r2SCAN+rVV10 gives the (131) face of LiMgCoO3 (space group C2/m, no. 12) a semi-local DFT ionization potential (IP) of 4.63 eV and a semilocal EA of 2.66 eV. r2SCAN gives the (10-1) face of Mg15BeSnSi15As32 (space group P1, no. 1) a surface energy per unit area of 0.75 J/m². r2SCAN+U gives Mn6VSi11O30 (space group P-1, no. 2) (remark: the magnetic order is undecided) a net spin moment of 0.23 μ_B/atom. r2SCAN+rVV10 gives HfIn2SiTe (space group P4/nmm, no. 129) an average surface energy γ_avg of the Wulff particle of 0.67 J/m², a Wulff area ratio A_{hkl}/A_total for the dominant form of 50 %, a flatness of the Wulff construction of 2.55, a Wulff shape elongation of 1, a sphericity of the Wulff shape of 0.81 and a ΔEf (5 nm particle) of -0.311 eV atom⁻¹. r2SCAN predicts that the (110) face of Nb3GaSi5 (space group C2, no. 5) has a surface energy per unit area of 2.10 J/m². r2SCAN predicts that Ga4Ti7O16 (space group P6_3/mmc, no. 194) has a volume per atom of 12.5 Å^3/atom. In the lab, AgAsO3 (Pca21) shows a volume of 13.57 Å³/atom (diffraction). r2SCAN gives AgAsO3 (space group P6_322, no. 182) a volume per atom of 11.9 Å^3/atom. r2SCAN+rVV10 predicts that the (1-10) face of GdBi15Te15Se16S (space group P1, no. 1) has a surface energy per unit area of 0.42 J/m². r2SCAN gives the (0001) face of Sr2Th3Ge3C (space group P6_3/mcm, no. 193) (another cut) a surface energy per unit area of 0.98 J/m². r2SCAN gives the (2-1-12) face of PbCoMnF6 (space group P312, no. 149) a surface energy per unit area of 0.42 J/m². band alignment in G0W0 (on r2SCAN's bands) gives the (001) face of BiVMoO7 (space group P2_1, no. 4) an IP (G0W0) of 9.36 eV and an electron affinity χ of the lowest-energy surface from G_0W_0 of 6.64 eV. r2SCAN predicts that TiRuO4 (space group Cmmm, no. 65) has a K0 of 252 GPa.